How well do first-principles methods describe Ca2PbSi3O9 (P-1)?

Density. Calculations give 4.35 g/cm³ with DFT (r2SCAN) and 4.42 g/cm³ with r2SCAN+rVV10. In the lab it is 4.31 g/cm³ (margarosanite).

Volume. Calculations give 13.13 Å³/atom with DFT (r2SCAN) and 12.91 Å³/atom with r2SCAN+rVV10. Experiment gives 13.24 Å³/atom (diffraction).